orthorhombic Au3Li [Fmmm, no. 69] by LDA => average volume per atom 16 A^3/atom [expt.: Au3Li (Pm-3m): volume = 15.68 Å³/atom (diffraction)]
monoclinic NbVC2 [C2/m, no. 12] by PET-OMAD-S (machine-learned potential) => incompressibility 282 GPa
Co3Pd [Imm2], (100) surface, 7.7 Å film by GGA-PBE => E_vac − EF 4.4 eV
trigonal MoTaS3Se [P3m1, no. 156] by revTPSS (remark: doubtful) => electronic DOS in a window of about ±0.4 eV centered on the Fermi energy 0.341 states/eV per atom
trigonal AlGaInP3 (11-20) surface [P3m1, no. 156], 6.0 Å slab by PET-OMAD-S+D3(BJ) (machine-learned potential) => surface energy per unit area 1.1 J m-2
monoclinic Ca4PAsI2 (0 1 0) surface [C2/m, no. 12], 6.5 Å slab by LDA => electron affinity 2.7 eV
orthorhombic PdPtCo2 (1 1 0) surface [Pmmm, no. 47], 8.7 Å slab by GGA-PBEsol => magnetic moment 1.2 μ_B/atom
monoclinic Sn2ZrS6 [C2/m, no. 12] by GLLB-SC => direction-averaged hole mass mh (harmonic mean) 1.330 m_0
monoclinic Al6P3As2Sb (1 0 0) surface [C2, no. 5], 6.0 Å slab by GGA-PBE => electron affinity 5.1 eV
monoclinic Hg2P3Cl (0 0 1) surface [C2/c, no. 15], 7.5 Å slab by PBE+D3 => electron affinity 5.2 eV
hexagonal Pb2RbAsBr2 [P-6m2, no. 187] by r²SCAN => enthalpy of formation -1.0 eV per atom
Ti3V2Si3 [P63/mcm] by optB88-vdW => enthalpy of formation -0.7 eV per atom